Simulation summary

[optB88-vdW] CsCl-type cesium bromide (No. 221): rigidity modulus μ of the isotropic aggregate = 10.4 GPa, orientation-averaged Young's modulus = 26.1 GPa, isotropic transverse contraction ratio = 0.250, elastic stiffness c11 = 32.6 GPa, elastic stiffness c12 = 9.8 GPa, elastic stiffness c13 = 9.8 GPa [experiment: shear modulus = 8.9 GPa (298 K, Hill average of single-crystal elastic constants, ultrasonic), Young's modulus = 23 GPa (cubic, polycrystal, 293 K), Poisson's ratio = 0.27, C11 = 31 GPa (cesium chloride, single crystal), C12 = 8.076 GPa (300 K)]
[PBE+D3] B2 AgMg: heat of formation = -0.3 eV per atom [experiment: formation enthalpy = -0.191 eV per atom (at 273 K, by solution calorimetry)]
[vdW-DF3-opt2] Ba₄O₁₀Ru₃ (No. 64): heat of formation = -2.2 eV per atom
[revPBE+D3] Ag₆Mo₁₀O₃₃ (No. 2) (remark: D3 may have made this false; of the electrons alone, at long wavelengths): RI = 2.28, birefringence Δn = 0.226
[r2SCAN0] PbVO3Cl (Pnma): cell parameter a = 10.204 Å, b-axis lattice constant = 5.237 Å, cell length c = 7.225 Å [experiment: a = 10.058, b = 5.289, c = 7.187 Å (single crystal, 298 K, single-crystal X-ray diffraction, on the paper's own axes)]
[r2SCAN+D3] cerium monosilicide (CeSi) (No. 62): cell parameter a = 8.220 Å, b-axis lattice constant = 3.934 Å, cell length c = 5.926 Å [experiment: a = 8.3, b = 3.955, c = 5.952 Å (diffraction, on the paper's own axes)]
[HSE06 with spin-orbit coupling] alpha-magnesium antimonide, on the r2SCAN+rVV10 structure: calculated E_g = 0.5 eV [experiment: band gap = 0.82 eV (hexagonal)]
[r2SCAN with spin-orbit coupling, by independent particles and with the shift to HSE06's gap, at long wavelengths] ceria (CeO₂), on the r2SCAN structure: RI = 2.39, birefringence Δn = 0.000 [experiment: refractive index = 2.1 (infrared)]
[HISS] DyNiSb (F-43m), on the r2SCAN structure (remark: 4f levels left out): calculated E_g = 0.4 eV [experiment: band gap = 0.13 eV (quoted experiment)]
[LDA] α-GeSe (Pnma) (remark: of the electrons alone, at long wavelengths): RI = 4.71, birefringence Δn = 0.291 [experiment: refractive index = 4.25 (at 589 nm)]
[PBEsol] C15 Zn₂Zr (No. 227): volume = 16 A^3/atom [experiment: volume = 16.86 Å³/atom (diffraction)]
[vdW-DF-cx] rubidium chlorate (RbClO₃) (No. 160): cell parameter a = 6.068 Å, cell length c = 8.189 Å [experiment: a = 6.092, c = 8.129 Å (KBrO3 type)]
[HSE06] palladium iodate (Pd(IO₃)₂) (No. 61), on the r2SCAN+rVV10 structure: calculated smallest direct band-gap energy E_g,dir = 3.02 eV
[BLYP] W10O29 (P2/m): cell parameter a = 12.276 Å, b-axis lattice constant = 3.833 Å, cell length c = 24.108 Å, unit-cell angle β = 94.31 deg [experiment: a = 12.08, b = 3.782, c = 23.62 Å (polycrystal, powder X-ray diffraction, on the paper's own axes)]
[HSE06] Heusler Ru₂SnTi: calculated E_g = 0.7 eV
[PBE] vacancy-ordered double perovskite rubidium hexabromotellurate (No. 225): cell parameter a = 11.105 Å [experiment: a = 10.713 Å (X-ray diffraction)]